DFT results

r²SCAN run on Au₃Co [P4/mmm] (remark: not the ground state; doubtful) finished: mean Fermi velocity = 7.573 10⁵ m/s
BEEF-vdW run on MgRbAsBr₃Cl₃ [P1] (remark: doubtful) finished: hole mass (harmonic mean over directions) = 5.260 m_e
r²SCAN+rVV10 run on Ge₃S₅Se [Cm], (001) biaxial strain, ε = +1% finished: lattice constant a = 13.46 Å, lattice constant b = 3.480 Å, lattice constant c = 8.375 Å, density = 4.085 g/cm³, mean distance to the nearest neighbour = 2.406 Å, shortest distance from Se to its first shell of neighbours = 2.519 Å
BLYP run on HfMoGe [Pnma], +1% biaxial strain in the (010) plane finished: calculated band gap = 0.0 eV
GGA-PBEsol run on AlInS₃ [R3c] finished: energy of formation = -0.8 eV/atom
GGA-PBEsol run on Zn₂ZrAg [P4/mmm] finished: volume = 16 Å³/atom
GGA-PBEsol run on In₂CuPtTi₂ [P-6m2] finished: calculated band gap = 0.0 eV
GGA-PBEsol run on InScSrO₄ [Cmc2₁] finished: transverse speed of sound in a polycrystal = 3.510 km/s, elastic Debye temperature = 497.8 K
r²SCAN run on Hf₂TiZrO₈ [C222], keeping the ZrTiGe₂O₈ lattice finished: mean distance to the nearest neighbour = 1.908 Å, mean distance from the Hf site to its 6 nearest neighbours = 1.990 Å
rMS-RPBEl run on In7N3As3Sb [Imm2] finished: calculated band gap = 0.0 eV
HSE run on BiSnBa₂ [P4/mmm] finished: density of states within about 0.4 eV of the Fermi level = 0.432 states/eV per atom, highest zone-centre vibration of the computed cell = 122.8 cm⁻¹
r²SCAN run on BeRbBr₂Cl [Cmc2₁] (remark: doubtful) finished: hole mass (harmonic mean over directions) = 1.726 m_e
GGA-PBEsol run on quaternary Heusler CoFeMnSi finished: density = 7.751 g/cm³, mean distance to the nearest neighbour = 2.396 Å, lattice constant a = 5.534 Å, mean distance from the Mn site to its 8 nearest neighbours = 2.396 Å; vs measured: a = 5.658 Å (polycrystal, 295 K, X-ray diffraction)
GGA-PBEsol run on Ga₂In₂NSb₃ [Pmm2] finished: bulk modulus = 55 GPa
B1WC run on ZnCd₂MgTe₄ [Pmm2] finished: calculated band gap = 1.9 eV
PET-OMAD-S (machine-learned potential) run on rutile SnO2 [P42/mnm], +3% shear strain between [001] and [110] finished: energy relative to the unstrained cell = 2.969 meV/atom, shear stress = 2.609 GPa